{"formula": "zinc-blende boron phosphide", "sg": "F4̄3m, no. 216", "case": "+1.5% uniaxial strain along [111]", "expt.": "unstrained BP (F-43m): band gap 2.1 eV", "xc": "HSE06@PBE", "calculated electronic band gap [eV]": 1.96}
{"formula": "anatase titanium dioxide", "sg": "I4₁/amd, no. 141", "case": "-2% biaxial strain in the (110) plane", "expt.": "unstrained TiO2 (anatase, I41/amd): band gap 3.2 eV", "xc": "GW (G0W0@PBE)", "calculated electronic band gap [eV]": 3.49}
{"formula": "HfAl₂Ba₃O₈", "sg": "Cm, no. 8", "xc": "rSCAN", "calculated electronic band gap [eV]": 3.23}
{"formula": "perovskite KZnF3", "sg": "Pm-3m", "xc": "rSCAN", "calculated electronic band gap [eV]": 4.85}
{"formula": "ordered Hf₀.₈Zr₀.₂Se₂", "sg": "P3̄m1, no. 164", "xc": "HSE06@PBE", "calculated electronic band gap [eV]": 0.98}
{"formula": "Ta₂O₄S", "sg": "C2/m, no. 12", "xc": "r²SCANh", "calculated electronic band gap [eV]": 0.67}
{"formula": "zinc-blende cadmium telluride", "sg": "F4̄3m, no. 216", "expt.": "band gap 1.45 eV (cubic)", "xc": "HSE06@PBE", "calculated electronic band gap [eV]": 1.42}
{"formula": "willemite-II silicon nitride", "expt.": "Si3N4 (amorphous): band gap 5.0 eV (approximate value)", "xc": "RPBE", "calculated electronic band gap [eV]": 4.16}
{"formula": "Pb3SnS2Te2", "sg": "P4/mmm", "xc": "DFT (r2SCAN)", "remark": "doubtful: the gap is so narrow that the bands may be crossed or inverted", "calculated electronic band gap [eV]": 0.02}
{"formula": "sodium sulfate-V", "case": "+4.5% biaxial strain in the (001) plane, other dimensions held", "xc": "DFT (r2SCAN)", "calculated electronic band gap [eV]": 5.43}
{"formula": "ordered In₀.₇₅Ga₀.₂₅As", "sg": "R3m, no. 160", "case": "+1.6% biaxial strain in the (0001) plane", "expt.": "unstrained In0.75Ga0.25As (alloy, F-43m): band gap 0.57 eV (13 K, photoluminescence)", "xc": "DFT (r2SCAN)", "remark": "doubtful: the gap is so narrow that the bands may be crossed or inverted", "calculated electronic band gap [eV]": 0.11}
{"formula": "Sn₃SO₆", "sg": "Cmcm, no. 63", "xc": "HSE06@PBE", "calculated electronic band gap [eV]": 3.44}